Experiment gives Au3Cu (Pm-3m) a volume of 15.76 Å³/atom (diffraction). According to DFT (PBEsol), Au3Cu in I4/mmm, tetragonal has a V/N of 16 Å^3/atom.

Experimentally, FMg2N (I41/amd) has a volume of 11.00 Å³/atom (diffraction). At the DFT (PBEsol) level, FMg2N in Fd-3m, cubic shows a V/N of 11 Å^3/atom.

At the BEEF-vdW level, C4MoZr3 in R-3m, rhombohedral shows a V/N of 12 Å^3/atom.

According to MACE-MPA-0 (machine-learned potential), Ga2MnPd in P4/mmm, tetragonal (remark: not the ground state) has a V/N of 14 Å^3/atom.

At the SG4 level, AlPt6Y2 in C2/m, monoclinic shows a V/N of 18 Å^3/atom.

According to r2SCAN meta-GGA, Au9InSn2 in P-6m2, hexagonal (+3% biaxial strain in the (0001) plane) has a V/N of 21 Å^3/atom.

According to WC, HfTaW2 in Fm-3m, cubic has a V/N of 17 Å^3/atom.

At the PET-OMat-S (machine-learned potential) level, Fe2N3NaSr2 in Cc, monoclinic shows a V/N of 16 Å^3/atom.

At the r2SCAN meta-GGA level, Pd2Ni in Pnma (spins ferromagnetic) shows a V/N of 14 Å^3/atom.

At the rVV10 level, COSe in R3m, rhombohedral (at 1 GPa) shows a V/N of 20 Å^3/atom.

According to MACE-MPA-0 (machine-learned potential), Ag6O8SSn in I4_1/amd, tetragonal (+1% biaxial strain in the (110) plane) has a V/N of 15 Å^3/atom.

According to r2SCAN meta-GGA, AlCu4Ni2 in R3m, rhombohedral has a V/N of 12 Å^3/atom.

According to PET-OMat-S (machine-learned potential), Ge2Pt2Y in P4/nmm, tetragonal has a V/N of 19 Å^3/atom.

At the DFT (PBEsol) level, MgPb2SeTe2 in Immm, orthorhombic shows a V/N of 30 Å^3/atom.

Experimentally, LaOS (Cmce) has a volume of 19.43 Å³/atom (diffraction). According to r2SCAN meta-GGA, LaOS in Cmce, orthorhombic has a V/N of 19 Å^3/atom.

According to DFT (PBEsol), černýite (copper cadmium tin sulphide) (-1% uniaxial strain along [100]) has a V/N of 21 Å^3/atom.